DFT results

Within DFT-HSE06, tetragonal Hg2SiTe4 [#82] is found to have a computed largest spacing between adjacent energy levels near the Fermi level of 1.323 eV and a computed E_gap (HOMO-LUMO) of 1.323 eV.

Within DFT-HSE06, tetragonal indium gallium aluminum antimonide (InGa2AlSb4) [#111] is found to have a computed largest spacing between adjacent energy levels near the Fermi level of 0.770 eV and a computed E_gap (HOMO-LUMO) of 0.770 eV.

Within DFT-HSE06, Bi substituting for Pb (next to 6 Te) in Pb2SnSTe2 [P3m1] (1 in 8) is found to have a computed largest spacing between adjacent energy levels near the Fermi level of 0.654 eV and a computed E_gap (HOMO-LUMO) of 0.000 eV.

A neutral chlorine vacancy (V_Cl) (2-fold site) in tetragonal potassium manganese trichloride (KMnCl3) [#140] (30-atom simulation cell) was studied in DFT-r2SCAN, where its computed largest spacing between adjacent energy levels near the Fermi level equals 3.118 eV and its computed E_gap (HOMO-LUMO) equals 0.000 eV.

Within r²SCAN+D3(BJ), As substituting for Cu in CuC2N3 [Cmcm] (1 in 6) is found to have a computed largest spacing between adjacent energy levels near the Fermi level of 1.017 eV and a computed E_gap (HOMO-LUMO) of 0.141 eV.

Nickel at the lithium position (Ni_Li) in tetragonal francium lithium tungsten oxide (FrLiWO4) [#82] (substituted fraction x = 1/4) was studied in DFT-HSE06, where its computed largest spacing between adjacent energy levels near the Fermi level equals 2.407 eV, its computed E_gap (HOMO-LUMO) equals 2.407 eV, its total spin magnetic moment of the cell equals 1 μB and its maximum atom-resolved spin moment equals 0.960 μB.

Arsenic at the sulfur position (As_S) in tetragonal Hg3STe2 [#119] (substituted fraction x = 1/5) was studied in PBE0 (remark: doubtful), where its computed largest spacing between adjacent energy levels near the Fermi level equals 0.591 eV, its computed E_gap (HOMO-LUMO) equals 0.591 eV and its total spin magnetic moment of the cell equals 3 μB.

Hafnium at the yttrium position (Hf_Y) in monoclinic yttrium scandium indium nitride (Y2Sc5InN8) [#12] (substituted fraction x = 1/6) was studied in r²SCAN+rVV10, where its computed largest spacing between adjacent energy levels near the Fermi level equals 0.741 eV and its computed E_gap (HOMO-LUMO) equals 0.000 eV.

Within DFT-HSE06, boron at the gallium position (B_Ga) (site 1 of 3) in monoclinic In3Ga3PSb5 [#8] (16.7% B-doped) is found to have a computed largest spacing between adjacent energy levels near the Fermi level of 0.548 eV and a computed E_gap (HOMO-LUMO) of 0.548 eV.

Within GW (G0W0@r²SCAN), high-temperature barium metasilicate is found to have a computed largest spacing between adjacent energy levels near the Fermi level of 6.888 eV and a computed E_gap (HOMO-LUMO) of 6.888 eV.

epsilon-gallium monoselenide was studied in rev-vdW-DF2, where its computed largest spacing between adjacent energy levels near the Fermi level equals 0.823 eV and its computed E_gap (HOMO-LUMO) equals 0.823 eV. When it is measured, the band gap is 2.0 eV (300 K).

Within HISS, vanadium at the aluminum position in tetragonal silver aluminum ditelluride (AgAlTe2) [#122] (substituted fraction x = 1/8) is found to have a computed largest spacing between adjacent energy levels near the Fermi level of 1.925 eV, a computed E_gap (HOMO-LUMO) of 1.925 eV, a total spin magnetic moment of the cell of 2 μB and a maximum atom-resolved spin moment of 2.128 μB. In experiments on undoped AgAlTe2 (chalcopyrite, I-42d), the band gap is 2.35 eV.

monoclinic CsAsH [#12] was studied in DFT-r2SCAN, where its computed largest spacing between adjacent energy levels near the Fermi level equals 0.907 eV and its computed E_gap (HOMO-LUMO) equals 0.907 eV.

monoclinic In3Ga9Al12Ge2As22 [#8] (distant pair) was studied in DFT (LDA), where its computed largest spacing between adjacent energy levels near the Fermi level equals 0.306 eV and its computed E_gap (HOMO-LUMO) equals 0.000 eV.

A neutral antimony-on-aluminum antisite (Sb_Al) (next to 4 As) in orthorhombic Al5As4Sb [#44] (30-atom simulation cell) was studied in DFT-HSE06, where its computed largest spacing between adjacent energy levels near the Fermi level equals 0.525 eV and its computed E_gap (HOMO-LUMO) equals 0.474 eV.

Iridium at the tellurium position (Ir_Te) in α-tellurium(IV) oxide [#92] (12.5% Ir-doped) was studied in DFT-HSE06 (remark: doubtful), where its computed largest spacing between adjacent energy levels near the Fermi level equals 1.391 eV and its computed E_gap (HOMO-LUMO) equals 1.354 eV. In experiments on undoped TeO2 (α, P41212), the optical gap is 3.75 eV.

Within DFT-PBEsol, As substituting for S in Be2STe [I-42d] (1 in 8) is found to have a computed largest spacing between adjacent energy levels near the Fermi level of 1.506 eV and a computed E_gap (HOMO-LUMO) of 0.000 eV.

A neutral zinc vacancy (V_Zn) (site 4 of 5) in triclinic cadmium mercury zinc sulfide (Cd2HgZn5S8) [#1] (32-atom simulation cell) was studied in DFT-PBEsol, where its computed largest spacing between adjacent energy levels near the Fermi level equals 1.418 eV and its computed E_gap (HOMO-LUMO) equals 0.000 eV.

In substituting for B in CuBO2 [I-42d] (1 in 10) was studied in evGW@r²SCAN, where its computed largest spacing between adjacent energy levels near the Fermi level equals 2.386 eV and its computed E_gap (HOMO-LUMO) equals 2.386 eV.

WMo3S4Se4 [Pmm2] was studied in TPSSh, where its computed largest spacing between adjacent energy levels near the Fermi level equals 1.288 eV and its computed E_gap (HOMO-LUMO) equals 1.288 eV.

cubic rubidium magnesium manganese fluoride (Rb2MgMnF6) [#225] was studied in DFT-HSE06, where its computed largest spacing between adjacent energy levels near the Fermi level equals 5.882 eV, its computed E_gap (HOMO-LUMO) equals 5.882 eV and its maximum atom-resolved spin moment equals 4.489 μB.

Within rVV10, trigonal W2SSe3 [#156] is found to have a computed largest spacing between adjacent energy levels near the Fermi level of 0.647 eV and a computed E_gap (HOMO-LUMO) of 0.647 eV.

A neutral lead vacancy (V_Pb) in cubic lead aluminum tantalum oxide (Pb2AlTaO6) [#225] (30-atom simulation cell) was studied in DFT-r2SCAN, where its computed largest spacing between adjacent energy levels near the Fermi level equals 2.731 eV and its computed E_gap (HOMO-LUMO) equals 0.223 eV.

Within DFT-HSE06, tin at the phosphorus position (Sn_P) (site 1 of 5) in orthorhombic indium gallium phosphide (In3Ga5P8) [#38] (substituted fraction x = 1/16) is found to have a computed largest spacing between adjacent energy levels near the Fermi level of 0.457 eV and a computed E_gap (HOMO-LUMO) of 0.000 eV.